{"formula": "Ag2CuSb", "sg": "Pmm2", "xc": "PBE+SOC", "calculated energy band gap [eV]": 0.00}
{"formula": "CdHgSTe", "sg": "P3m1", "case": "+0.8% biaxial strain in the (0001) plane", "xc": "HSE06", "calculated energy band gap [eV]": 0.00}
{"formula": "hexagonal sodium arsenide", "sg": "P63/mmc", "xc": "HSE06@PBE", "calculated energy band gap [eV]": 0.72}
{"formula": "trigonal SnPtS4", "sg": "P-3m1", "case": "biaxial ε∥ = +2%, (0001) plane", "xc": "HSE06", "calculated energy band gap [eV]": 0.99}
{"formula": "monoclinic HfSn3S8", "sg": "C2/m", "case": "biaxial ε∥ = +1%, (100) plane", "xc": "LDA", "calculated energy band gap [eV]": 0.25}
{"formula": "monoclinic ruthenium tetroxide", "sg": "C2/c", "case": "+1.5% (100) biaxial strain, out-of-plane dimension fixed", "xc": "HSEsol", "calculated energy band gap [eV]": 3.53}
{"formula": "ScTeCl", "case": "sheet, +1.2% uniaxial strain in its plane, at right angles to a shortest lattice vector", "xc": "LDA", "calculated energy band gap [eV]": 1.96}
{"formula": "ScGe2SbTe5", "sg": "P3m1", "xc": "HSE03", "calculated energy band gap [eV]": 0.57}
{"formula": "tetragonal ordered Si0.5Ge0.25Sn0.25", "sg": "P-4m2", "case": "-0.8% [110] uniaxial strain", "xc": "LAK", "calculated energy band gap [eV]": 0.67}
{"formula": "tetragonal Ni5Li4Ga", "sg": "P4/m", "xc": "GGA-PBEsol", "calculated energy band gap [eV]": 0.00}
{"formula": "LiCaGaP2", "sg": "I-4m2", "xc": "GW (G0W0@PBE)", "calculated energy band gap [eV]": 1.18}
{"formula": "monoclinic ordered Mg0.375Cd0.125Zn0.5O", "sg": "Pm", "case": "-1% [001] uniaxial strain", "xc": "r2SCANh", "calculated energy band gap [eV]": 2.23}
{"formula": "orthorhombic ordered NbW0.5Mo0.5S4", "sg": "Pmm2", "case": "+3% [100] uniaxial strain", "xc": "revTPSS", "calculated energy band gap [eV]": 0.00}
{"formula": "trigonal ordered Ga0.5Al0.5Sb", "sg": "P3m1", "xc": "HSE06@PBE", "calculated energy band gap [eV]": 0.73}
{"formula": "orthorhombic GeSiO3", "sg": "Amm2", "xc": "HSE06@PBE", "calculated energy band gap [eV]": 3.90}
{"formula": "trigonal In3Sb2As", "sg": "P3m1", "case": "under +1.5% shear between [0001] and [11-20]", "xc": "B3LYP", "remark": "doubtful: the run may have ended in a false, metastable or unconverged electronic or spin state", "calculated energy band gap [eV]": 0.50}
{"formula": "hexagonal VW4C5", "sg": "P-6m2", "xc": "GGA-PBEsol", "calculated energy band gap [eV]": 0.00}
{"formula": "orthorhombic ordered Mg0.4Cd0.2Zn0.4Te", "sg": "Imm2", "case": "biaxial ε∥ = +0.75%, (010) plane", "xc": "PBE0+D3(BJ)-ATM", "calculated energy band gap [eV]": 2.87}
{"formula": "tetragonal barium titanate", "xc": "PBE0", "calculated energy band gap [eV]": 4.08, "experiment": "band gap 3.2 eV (tetragonal, approximate)"}
{"formula": "rhombohedral Mn3FeSi4", "sg": "R3", "case": "under +4.5% shear between [1-100] and [11-20]", "xc": "GGA-PBEsol", "calculated energy band gap [eV]": 0.00}
{"formula": "rhombohedral NaNCO", "sg": "R3m", "case": "+0.8% [0001] uniaxial strain", "xc": "PBE0", "calculated energy band gap [eV]": 6.60}
{"formula": "SnSi4Ge5", "sg": "I-4m2", "case": "-2.4% biaxial strain in the (001) plane", "xc": "HSE06", "remark": "doubtful: the step to a band edge, which was taken from another method's bands, may not hold here", "calculated energy band gap [eV]": 0.73}
{"formula": "orthorhombic ordered SrZr0.5Ti0.5O3", "sg": "Pmm2", "xc": "GGA-PBEsol", "calculated energy band gap [eV]": 2.52}
{"formula": "trigonal In3Al3PAs5", "sg": "P3m1", "case": "biaxial ε∥ = -3%, (0001) plane", "xc": "HSE06@PBE", "calculated energy band gap [eV]": 1.23}
{"formula": "cubic ordered Na0.25Li1.75O", "sg": "P-43m", "xc": "rSCAN", "calculated energy band gap [eV]": 5.18}
{"formula": "NbMo2ReS8", "case": "nanosheet, biaxially strained in plane by +3%", "xc": "GGA-PBE", "calculated energy band gap [eV]": 0.48}
{"formula": "cubic Cu2AuAl", "sg": "F-43m", "xc": "GGA-PBE", "calculated energy band gap [eV]": 0.00}
{"formula": "L21 Ni2MnGa", "case": "biaxial ε∥ = +4.5%, (111) plane", "xc": "rev-vdW-DF2", "calculated energy band gap [eV]": 0.00, "experiment": "unstrained Ni2MnGa (phase not stated): band gap 0 eV (metallic, no gap)"}
{"formula": "Pb3Ti2SiO9", "sg": "P4/mmm", "xc": "PBE0", "calculated energy band gap [eV]": 3.00}
{"formula": "orthorhombic LiTaTeO6", "sg": "Imma", "case": "using the LiBiTeO6 cell parameters", "xc": "r²SCAN", "calculated energy band gap [eV]": 2.74}
{"formula": "trigonal ordered In0.5Ga0.5P0.5As0.5", "sg": "P3m1", "case": "+0.75% [0001] uniaxial strain", "xc": "HSE06@PBE", "calculated energy band gap [eV]": 0.98}
{"formula": "α-magnesium", "xc": "rVV10", "calculated energy band gap [eV]": 0.00, "experiment": "band gap 0 eV (a metal, no gap)"}